Simulation summary

Within HSE06@PBE, monoclinic Mg$_{2}$GeSiO$_{6}$ (Cc) (+3.6% [010] uniaxial strain, lateral dimensions fixed) is found to have a computed band gap of 5.39 eV.
trigonal WMoTe$_{4}$ (P$\bar{3}$m1) (under biaxial strain of -1.5% in the (0001) plane) was studied in HSE06@PBE, where its computed band gap equals 1.04 eV.
Experimentally, SnTiO3 (R-3) has a band gap of 1.82 eV (powder, diffuse reflectance). Within HSEsol, cubic SnTiO3 (Pm-3m) is found to have a computed band gap of 1.96 eV.
Ga2Al2AsSb3 (R3m) (-2.25% uniaxial strain along [0001]) was studied in r2SCAN meta-GGA, where its computed band gap equals 0.69 eV.
Within DFT-LDA, BaSrZr2O6 (P4/mmm) (-1.5% biaxial strain in the (001) plane) is found to have a computed band gap of 3.23 eV.
Experimentally, HfO2 (phase not stated) has a band gap of 5.5 eV (approximate). Within RPBE, cubic HfO2 (Fm-3m) is found to have a computed band gap of 3.94 eV.
Within DFT (PBEsol), orthorhombic PbSi$_{3}$CGe$_{3}$ (Pmm2) is found to have a computed band gap of 0.00 eV.
Experimentally, BaTiO3 (Pm-3m) at ambient pressure has a band gap of 3.41 eV (thermal gap from high-temperature equilibrium conductivity (above 600 C), conductivity minimum vs PO2). cubic BaTiO3 (Pm-3m) (at 6 GPa) was studied in HSE06 hybrid DFT, where its computed band gap equals 3.24 eV.
Within r²SCAN+D3(BJ), Hf2ZrS6 (P-3m1) (+1.5% uniaxial strain along [1-100]) is found to have a computed band gap of 1.22 eV.
Within r2SCAN meta-GGA, GaTa (P63/mmc) is found to have a computed band gap of 0.00 eV.
Within HSE06+D3(BJ), trigonal SiSSe (P3m1) is found to have a computed band gap of 1.32 eV.
Within PBEsol+D3(BJ), trigonal InSbCl$_{3}$I$_{3}$ (P3) is found to have a computed band gap of 1.90 eV.